Formula	Symmetry	Theory	V/N [A^3/atom]	experimental value
Cs2Li2BrCl3	P-4m2	DFT (PBE)	30.8	-
ScGaN2	Pmn21	DFT (PBEsol)	12.6	-
zinc blende ZnS	-	Stillinger-Weber (force field)	19.7	volume 19.84 Å³/atom (diffraction)
hafnium selenide HfSe	P-6m2	DFT (r2SCAN)	19.2	-